palladium indium arsenide (Pd$_2$InAs) in Pmn2$_1$ / PET-MAD-S 1.6 (machine-learned potential) / E$_f$ -0.5 eV/atom
Nb$_2$CP in P6$_3$/mmc / PBEsol / E$_f$ -0.9 eV/atom
titanium vanadium silicide (TiVSi$_2$) in Immm / PBEsol / E$_f$ -0.5 eV/atom
Cd$_5$S$_3$Se$_2$ in R3m / revPBE+D3 (remark: doubtful: it includes the strain energy of another functional's geometry) / E$_f$ -0.7 eV/atom
tantalum tungsten molybdenum nitride (TaW$_2$MoN$_4$) in P3m1 / WC (remark: doubtful: it includes the strain energy of another functional's geometry) / E$_f$ -0.8 eV/atom
cobalt copper silicide (CoCuSi$_2$) in Pmc2$_1$ / PBEsol / E$_f$ -0.3 eV/atom
VCrO$_2$Cl$_2$ in Pmm2 / rev-vdW-DF2 / E$_f$ -1.8 eV/atom
Pt2GeSi in P21/m / LDA (remark: doubtful: it includes the strain energy of another functional's geometry) / E$_f$ -0.6 eV/atom
SnSi$_5$C$_2$ in P-42m / PBEsol / E$_f$ 0.4 eV/atom
tantalum pentoxide (Ta$_2$O$_5$) in Cmmm / PBE (remark: doubtful: it includes the strain energy of another functional's geometry) / E$_f$ -2.9 eV/atom; vs expt.: Ta2O5 (phase not stated): formation enthalpy = -2062 kJ/mol
hafnium cobalt nickel silicide (HfCoNiSi$_2$) in C2/m / WC (remark: doubtful: it includes the strain energy of another functional's geometry) / E$_f$ -0.8 eV/atom
SbAs3 in R3m / PET-OMat-S (machine-learned potential) / E$_f$ 0.0 eV/atom
Hf3Ge2 in P4/mbm / PET-MAD-S 1.6 (machine-learned potential) / E$_f$ -0.8 eV/atom
sillimanite (Al$_2$SiO$_5$) / r2SCAN (remark: doubtful: it includes the strain energy of another functional's geometry) / E$_f$ -3.3 eV/atom; vs expt.: formation enthalpy = -2587.8 kJ/mol, or -3.3526 eV/atom (sillimanite, 298 K)
IrSbS in Pmn2$_1$ / PET-MAD-S 1.6 (machine-learned potential) / E$_f$ -0.6 eV/atom
Mg$_6$Zn$_2$Te$_7$Se in Imm2 / optB88-vdW (remark: doubtful: it includes the strain energy of another functional's geometry) / E$_f$ -0.7 eV/atom
SnSiO4 in P2 / revPBE (remark: doubtful: it includes the strain energy of another functional's geometry) / E$_f$ -1.9 eV/atom
Ta4Nb2N3 in C2/m / SevenNet-0 (machine-learned potential) / E$_f$ -0.9 eV/atom
Janus PtSSe in P3m1 / optB88-vdW (remark: doubtful: it includes the strain energy of another functional's geometry) / E$_f$ -0.4 eV/atom
B2 YCu / LDA (remark: doubtful: it includes the strain energy of another functional's geometry) / E$_f$ -0.2 eV/atom; vs expt.: formation enthalpy = -39 kJ/mol
Sn$_2$PbSi$_3$Ge$_6$ in Cm / PET-OMAD-S (machine-learned potential) / E$_f$ 0.1 eV/atom
CsK3Se6 in Cm / PET-OMAD-S+D3(BJ) (machine-learned potential) / E$_f$ -0.8 eV/atom
barium strontium niobium oxide (BaSr$_2$Nb$_3$O$_9$) in P-3m1 / LDA (remark: doubtful: it includes the strain energy of another functional's geometry) / E$_f$ -3.2 eV/atom
SnGe$_2$O$_6$ in C2 / r2SCAN / E$_f$ -1.7 eV/atom